Computed values

When ReSSe [P-6m2] is calculated with rev-vdW-DF2, the bulk modulus is 42 GPa.

We ran LDA on As$_2$Ga$_3$P [P3m1, #156] (P3m1 order with 17% unlike pairs) and found that its volume is 21.5 Å³ per atom.

We ran PBEsol on Fe$_2$S$_3$ [R$\bar{3}$c, #167] (+3% uniaxial strain along [0001]) and found that its mean transverse strain is -0.733 %.

When O$_6$Si$_2$Ti [C2, #5] is calculated with PBEsol, the volume is 14.6 Å³ per atom.

We ran PBEsol on Co$_2$Fe$_4$NiPt [Amm2, #38] (-1.2% uniaxial strain along [100]) and found that its magnetic moment is 1.88 μB per atom.

When 4H-SiC [P63mc] (+1.2% biaxial strain in the (0001) plane) is calculated with GFN1-xTB (tight binding), the computed smallest direct gap is 3.134 eV. Experiment gives unstrained SiC (3C, F-43m) a smallest direct gap of 6.0 eV (298 K).

We ran r2SCAN on AgInBi [Imm2] (+1% uniaxial strain along [010]) (remark: doubtful) and found that its energy relative to the unstrained cell is 0.125 meV/atom.

When AsAuO$_7$P$_2$ [C2, #5] is calculated with PBE (remark: doubtful: it includes the strain energy of another functional's geometry), the formation energy is -1.43 eV per atom.

When β′-AgZn is calculated with PBEsol, the density of states within about 0.2 eV of the Fermi level is 0.243 states/eV per atom, the mean Fermi velocity is 14.66 10⁵ m/s, the shear modulus (Hill average) is 26.92 GPa, the Young's modulus (Hill average) is 74.88 GPa, the elastic constant C11 is 121.1 GPa and the elastic constant C12 is 110.6 GPa. Experimentally, it has a C11 of 101.9 GPa (ultrasonic pulse-echo data of Matsuo 1980).

We ran PBE on Ag [Fm-3m] and found that its elastic constant C44 is 46.67 GPa. As measured, it has a C44 of 45.5 GPa (single crystal, 298 K).

We ran rVV10 on OSn [Cmce, #64] and found that its lattice constant a is 4.620 Å, its lattice constant b is 5.315 Å, its lattice constant c is 12.23 Å, its density is 5.957 g/cm³ and its mean distance to the nearest neighbour is 2.183 Å. Experimentally, OSn (tP4, P4/nmm) has a density of 6.45 g/cm³.

When MnNbSi$_2$ [P2$_1$, #4] (-0.8% uniaxial strain along [010]) is calculated with PBEsol, the density of states within about 0.2 eV of the Fermi level is 0.655 states/eV per atom, the spin polarisation near the Fermi level is 0.41 %, the largest spin moment on one atom is 1.091 μB, the energy relative to the unstrained cell is 0.746 meV/atom and the uniaxial stress, positive in tension is -2.278 GPa.

We ran r2SCAN on MgZnO2 [Pmmn] (+3.6% uniaxial strain along [001], other dimensions held) and found that its electron effective mass is 0.28 electron masses.

We ran r2SCAN on B$_2$FeMo [I4$_1$md, #109] (remark: doubtful: it includes the strain energy of another functional's geometry) and found that its formation energy is -0.34 eV per atom.

We ran vdW-DF-C09 on CuRhTi$_2$ [P4/mmm, #123] and found that its density of states within about 0.2 eV of the Fermi level is 1.150 states/eV per atom and its mean Fermi velocity is 2.081 10⁵ m/s.

When TiNiSi [F-43m] is calculated with MACE-MPA-0 (machine-learned potential), the lowest optical phonon at the zone centre (negative if imaginary) is 235.9 cm⁻¹.